DFT results

| Compound | Symmetry | System | Theory | Bulk modulus [GPa] | measured |
|---|---|---|---|---|---|
| Ti4Cu3 | I4/mmm, no. 139 | - | EAM (force field) | 108 | - |
| tetragonal LaVO4 | I41/amd | - | r2SCAN | 116 | LaVO4 (I41/amd): bulk modulus 93 GPa (nanostructure, high-pressure XRD) |
| Ga6P3AsSb2 | P3m1 | - | PBEsol | 67 | - |
| TaCu2Al | P63/mmc | - | PET-OMat-S (machine-learned potential) | 160 | - |
| MgCd3ZnS3Se2 | P1 | P1 order with 47% unlike pairs | SevenNet-0 (machine-learned potential) | 50 | - |
| lutetium tribromide | P6_3/m, no. 176 | - | r2SCAN | 11 | - |
| Ti3Nb2V2N7 | R3m, no. 160 | - | PET-MAD-S 1.6 (machine-learned potential) | 271 | - |
| VMo5 | Cmmm, no. 65 | - | HSE06 | 276 | - |